{"formula": "MgPb4S3Se2", "sg": "R3m", "xc": "HSE06", "cell volume per atom [Å3/atom]": 33}
{"formula": "Pb2CdSn3S6", "sg": "C2/m", "case": "-2% uniaxial strain along [100]", "xc": "PET-OMAD-S (machine-learned potential)", "cell volume per atom [Å3/atom]": 24}
{"formula": "VNiGe", "sg": "P-62m", "xc": "r2SCAN", "cell volume per atom [Å3/atom]": 13}
{"formula": "C18H10Cl2", "sg": "P-1", "case": "at 2 GPa", "xc": "rVV10", "remark": "doubtful: the cell isn't fully relaxed", "cell volume per atom [Å3/atom]": 9, "lab value": "C18H10Cl2 (P-1) at ambient pressure: volume 10.80 Å³/atom (293 K, diffraction)"}
{"formula": "CsCu2P", "sg": "I41/amd", "case": "at 0.5 GPa", "xc": "WC", "cell volume per atom [Å3/atom]": 29}
{"formula": "vanadium monosulfide (VS)", "sg": "Fm-3m", "xc": "PBEsol", "remark": "not the ground state", "cell volume per atom [Å3/atom]": 14, "lab value": "VS (P63/mmc): volume 14.21 Å³/atom (diffraction)"}
{"formula": "Mn4GaC2As", "sg": "P-6m2", "case": "at 4.5 GPa", "xc": "MACE-MPA-0 (machine-learned potential)", "cell volume per atom [Å3/atom]": 10}
{"formula": "bcc argon", "case": "at 4 GPa", "xc": "PET-OMAD-S+D3(BJ) (machine-learned potential)", "cell volume per atom [Å3/atom]": 25}
{"formula": "TmAgTe2", "sg": "R-3m", "xc": "PBEsol", "cell volume per atom [Å3/atom]": 27}
{"formula": "La2NiCu", "sg": "P4/mmm", "xc": "SevenNet-0 (machine-learned potential)", "cell volume per atom [Å3/atom]": 23}
{"formula": "Mn2Ag", "sg": "I4/mmm", "xc": "MACE-MPA-0 (machine-learned potential)", "remark": "not the ground state", "cell volume per atom [Å3/atom]": 15}
{"formula": "LiNbRuPb", "sg": "F-43m", "xc": "r2SCAN", "cell volume per atom [Å3/atom]": 16}
{"formula": "Ni2Cr3O8", "sg": "Cmc21", "xc": "PBE+U", "cell volume per atom [Å3/atom]": 11}
{"formula": "germanium-III", "xc": "Tersoff (force field)", "cell volume per atom [Å3/atom]": 22, "lab value": "volume 20.45 Å³/atom (diffraction)"}
{"formula": "stannite copper zinc germanium selenide", "sg": "I-42m", "case": "+2% biaxial strain in the (100) plane", "xc": "OFR2", "cell volume per atom [Å3/atom]": 22, "lab value": "unstrained Cu2ZnGeSe4 (I-42m): volume 21.73 Å³/atom (diffraction)"}
{"formula": "Nb2VNi", "sg": "Ama2", "case": "-0.8% uniaxial strain along [010]", "xc": "HSE06", "cell volume per atom [Å3/atom]": 15}
{"formula": "HgIrF6", "sg": "R-3", "xc": "LDA", "cell volume per atom [Å3/atom]": 12}
{"formula": "μ-Nb6Fe7", "sg": "R-3m", "xc": "SevenNet-0 (machine-learned potential)", "cell volume per atom [Å3/atom]": 14}
{"formula": "SrBi2O6", "sg": "P-31m", "case": "+3% uniaxial strain along [11-20]", "xc": "MS1", "cell volume per atom [Å3/atom]": 17, "lab value": "unstrained SrBi2O6 (P-31m): volume 15.77 Å³/atom (diffraction)"}
{"formula": "PbCdSn2S4", "sg": "I4/mmm", "xc": "SevenNet-0 (machine-learned potential)", "cell volume per atom [Å3/atom]": 24}
{"formula": "La2Ni4GeSb3", "sg": "P-4m2", "xc": "r2SCAN", "cell volume per atom [Å3/atom]": 19}
{"formula": "Sc6CrIr5", "sg": "Immm", "case": "at 6 GPa", "xc": "r2SCAN", "cell volume per atom [Å3/atom]": 16}
{"formula": "Sr2CaB6O12", "sg": "R-3", "xc": "PBEsol", "cell volume per atom [Å3/atom]": 12}
{"formula": "KBaBi", "sg": "F-43m", "xc": "PBEsol", "cell volume per atom [Å3/atom]": 47}
{"formula": "WC", "sg": "P63/mmc", "xc": "LDA", "cell volume per atom [Å3/atom]": 10, "lab value": "WC (P-6m2): volume 10.38 Å³/atom (diffraction)"}
{"formula": "TiCo2RuSi5", "sg": "P3m1", "xc": "PET-OMat-S (machine-learned potential)", "remark": "doubtful: it relaxed to a cell whose proportions differ from the given one's by over 8%", "cell volume per atom [Å3/atom]": 14}
{"formula": "Mo5W4Al", "sg": "P4/mmm", "xc": "HSE06", "cell volume per atom [Å3/atom]": 15}
{"formula": "KTlIn2Cl4", "sg": "P2/m", "xc": "PBEsol", "cell volume per atom [Å3/atom]": 31}
{"formula": "cubic tin telluride", "case": "+1% uniaxial strain along [111]", "xc": "LDA", "cell volume per atom [Å3/atom]": 31, "lab value": "unstrained SnTe (Fm-3m): volume 31.45 Å³/atom (diffraction)"}
{"formula": "HfVCoSi2", "sg": "I-4m2", "xc": "PBEsol", "cell volume per atom [Å3/atom]": 15}
{"formula": "Cd2Ge3O8", "sg": "C2/m", "case": "+1.2% uniaxial strain along [100]", "xc": "r2SCAN", "cell volume per atom [Å3/atom]": 12}
{"formula": "CHN", "sg": "I4mm", "case": "at 4 GPa", "xc": "optB88-vdW", "cell volume per atom [Å3/atom]": 10}